r²SCAN run on BaGe₃O₄ [No. 190] finished: compression modulus = 44 GPa
GGA-PBEsol run on InAlP2 [P-4m2] finished: softest optical mode frequency at q = 0 (negative if unstable) = 96.49 1/cm, mean electronic dielectric constant ε∞ = 9.543, isotropically averaged refractive index n(λ → ∞) = 3.089 [lab value: InAlP2 (alloy, F-43m): refractive index = 2.9251 (film, at 1735.21 nm, spectroscopic ellipsometry at 1.735 µm)]
r²SCAN run on HgZnSn2Sb4 [Ama2] finished: mass density = 6.161 g cm⁻³, average nearest-neighbor distance ⟨dNN⟩ = 2.706 angstrom, lattice parameter along the a axis = 9.080 angstrom, lattice parameter b = 9.086 angstrom, lattice parameter c = 12.94 angstrom
r²SCAN run on TaMo intermetallic [No. 221] (remark: without LO-TO splitting) finished: ω_max(Γ) = 228 1/cm
r²SCAN run on V₂PdNi₃ intermetallic [No. 123] finished: stiffness matrix element C33 = 307.5 GPa, stiffness matrix element C44 = 112.9 GPa, polycrystalline Poisson's ratio ν (Hill average) = 0.352, speed of sound (longitudinal, polycrystalline) = 5.932 km/s, vt (polycrystal) = 2.834 km/s, Debye temperature from elastic constants = 414.5 K
GGA-PBEsol run on Mg4SnTe4Se [Cm] finished: harmonic mean of the directional hole effective masses = 0.925 m_e
GGA-PBEsol run on Ta₅Al₆ intermetallic [No. 65] finished: mean atomic volume = 16.3 Å^3/atom
PET-OMAD-S (machine-learned potential) run on Hf5C3P2 [R-3m] finished: stiffness matrix element C44 = 171.6 GPa, polycrystalline Poisson's ratio ν (Hill average) = 0.215, speed of sound (longitudinal, polycrystalline) = 5.696 km/s, vt (polycrystal) = 3.432 km/s, Debye temperature from elastic constants = 465.9 K
DSH run on Mg₂Cu₄SiGeS₆Se₂ [No. 8] finished: calculated band gap = 2.58 eV
HSEsol run on CAl₄Cl₆O [No. 160] finished: calculated band gap = 3.27 eV
r2SCAN+rVV10 run on titanium vanadium oxide (TiVO₄) [No. 26] finished: E_f = -2.96 eV/atom
BEEF-vdW run on ScPdLiAl intermetallic [No. 119] finished: E_f = -0.62 eV/atom